Calculations on the (010) surface of SrCa3Zn (Cm) (4.1 Å film) with HSE06 hybrid DFT (remark: doubtful: it includes the strain energy of another functional's geometry) yield a surface energy σ of 0.48 J m-2.
Calculations on W6Mo (Fmmm) with mBEEF (remark: doubtful: it includes the strain energy of another functional's geometry) yield a formation enthalpy of 0.01 eV atom⁻¹.
Calculations on the (100) surface of Ca2AsH (P4/nmm) (8.7 Å film) with HSE03 yield a theoretical minimum vertical band gap of 1.947 eV.
With r2SCAN meta-GGA, we obtain for the point defect $\mathrm{V_{B}}^{0}$ in Ru$_3$TaB (Pm$\bar{3}$m) (35-atom cell, μ$_i$ = μ$_i$(pure element)) an energy of formation of -0.09 eV.
As measured, Bi2O2Se (I4/mmm) has a volume of 18.49 Å³/atom (diffraction). With HSE06 hybrid DFT, we obtain for bismuth oxyselenide (C2/c) an atomic volume of 20.4 A^3/atom.
Calculations on La substituting for Sr in Sr2CoMoO6 (I4/m) (1 in 6) with GGA-PBEsol (remark: not the ground state) yield a density of states within about 0.4 eV of the Fermi energy of 0.317 states/eV per atom, a spin polarisation in the vicinity of the Fermi level of -76.73 %, a net spin magnetisation per cell of 8 Bohr magnetons and a largest local magnetic moment (spin contribution) of 2.464 Bohr magnetons.
Calculations on a (110) slab of Rh$_4$Ir (I4/m) (12.7 Å thick layer) with HSE06 hybrid DFT (remark: doubtful: it includes the strain energy of another functional's geometry) yield a surface energy σ of 2.83 J m-2.
Calculations on the (10-11) surface of PdAu2 (R-3m) (8.6 Å film) with SG4 (remark: doubtful) yield a density of states within about 0.2 eV of the Fermi energy of 0.503 states/eV per atom.
With HSEsol, we obtain for Co$_2$YSiP (I4mm) a density of states within about 0.4 eV of the Fermi energy of 0.291 states/eV per atom, a spin polarisation in the vicinity of the Fermi level of 6.59 % and a largest local magnetic moment (spin contribution) of 0.912 Bohr magnetons.
Calculations on the point defect $\mathrm{Mg_{Ti}}$ in Co$_3$Ru$_3$WTi (P$\bar{4}$m2) (1 out of 4) with HSE06 hybrid DFT yield a substitution energy E$_{sub}$ of 2.46 eV.
Calculations on the point defect $\mathrm{Pt_{Hf}}^{0}$ in GaPt$_9$Hf$_2$ (P4/mmm) (24-atom cell, μ$_i$ = μ$_i$(pure element)) with PET-OMat-S (machine-learned potential) yield an energy of formation of 4.68 eV.
Calculations on Zn$_4$Cd$_3$SSe$_6$ (Cm) with GGA-PBEsol yield a compression modulus of 60 GPa.